| crystal | space group | case | observed | method | V/N [A^3/atom] |
|---|---|---|---|---|---|
| LiAlO2 | I-42d | ordered variant in I-4 | LiAlO2 (P41212): volume = 10.43 Å³/atom (345 K, diffraction) | r2SCAN | 10.0 |